DFT results

compound	space group	system	experiment	method	remark	result
Be4TeSe3	No. 38	-	-	DFT-PBEsol	-	lowest optical phonon at the zone centre (negative if imaginary) 32.62 cm⁻¹; mean electronic relative permittivity 6.269; long-wavelength refractive index (mean over directions) 2.504
NbHf	No. 11	-	-	HSEsol	-	bulk modulus 134 GPa
CdN6	No. 5	-	-	MGGAC	-	hole mass (harmonic mean over directions) 2.274 m_e
PbInSb2	No. 166	-	-	OFR2	-	energy of formation -0.02 eV/atom
AlZn3	No. 221	-	-	DFT (LDA)	without LO-TO splitting	top optical phonon 247 cm-1
Sr2BaAs2	No. 164	-	-	MACE-MPA-0 (machine-learned potential)	-	shear modulus (Hill average) 16.22 GPa; Young's modulus (Hill average) 41.56 GPa; elastic constant C11 55.53 GPa; elastic constant C12 26.12 GPa; elastic constant C13 23.72 GPa; elastic constant C33 35.31 GPa
InTe	No. 160	-	-	r2SCAN+D3(BJ)	-	lowest optical phonon at the zone centre (negative if imaginary) 34.83 cm⁻¹
PbSnCd2Ge2P2As2	No. 1	biaxially strained by -0.8% in the (100) plane	-	hybrid DFT (HSE06)	-	volume 24.2 Å³/atom
Zr3SSe5	P31m	-	-	HSE06+D3	-	calculated band gap 1.13 eV
Al3InMg2O8	No. 166	-	-	DFT-PBEsol	doubtful	hole mass (harmonic mean over directions) 1.749 m_e
TiBaN2	No. 129	-	-	DFT (LDA)	-	bulk modulus 124 GPa
SbS2	No. 12	-	-	r2SCAN+D3(BJ)	-	volume 25.0 Å³/atom
Cu3KS2	No. 164	-	-	DFT-PBEsol	-	elastic Debye temperature 209.7 K
LaAgMgAl4	P4/mmm	-	-	DFT-PBEsol	without LO-TO splitting	top optical phonon 293 cm-1
CuIrTi	No. 107	-	-	r2SCAN+rVV10	-	volume 13.8 Å³/atom
GaPt2CaSr	No. 44	biaxially strained by -0.5% in the (010) plane	-	DFT (r2SCAN)	-	longest distance from Ca to its first shell of neighbours 3.704 Å; strain normal to the (010) plane 0.334 %
Sn2InMgBa	No. 119	-	-	SevenNet-0 (machine-learned potential)	-	bulk modulus 33 GPa
AuLaS2O	No. 4	-	-	DFT-PBEsol	doubtful	mean electron mass 1.50 m_e
Hf2ZrNbN4	P-6m2	-	-	DFT (r2SCAN)	-	resistivity from phonons at 300 K (in the basal plane) 105.2 μΩ cm; resistivity from phonons at 300 K (along c) 22.03 μΩ cm; electron-phonon coupling constant λ 0.710; electrons' mean free path at 300 K 3.733 nm
TiW2MoSi8	Cmmm	-	-	DFT (r2SCAN)	-	electron-phonon coupling constant λ 0.208; electrons' mean free path at 300 K 12.29 nm
Al2CaS4	No. 97	-	-	DFT (r2SCAN)	-	lowest optical phonon at the zone centre (negative if imaginary) 71.12 cm⁻¹
chalcopyrite MgGeP2	-	+2.4% uniaxial deformation along [001]	-	DFT-PBEsol	without LO-TO splitting	top optical phonon 380 cm-1
B1 LiCl	-	-	shear modulus 19.23 GPa (rock salt, 295 K, Hill average of measured single-crystal constants, ultrasonic pulse), Young's modulus 47.97 GPa (NaCl structure, polycrystal, 298 K, Voigt-Reuss-Hill average of single-crystal constants, from single-crystal elastic constants), C11 49.27 GPa (B1, single crystal, 298 K, adiabatic), C12 23.1 GPa (single crystal, 300 K)	DFT (LDA)	-	hole mass (harmonic mean over directions) 1.180 m_e; shear modulus (Hill average) 27.78 GPa; Young's modulus (Hill average) 67.99 GPa; elastic constant C11 76.99 GPa; elastic constant C12 23.06 GPa
Rb3P	No. 194	-	-	hybrid DFT (HSE06)	-	calculated smallest direct gap 0.607 eV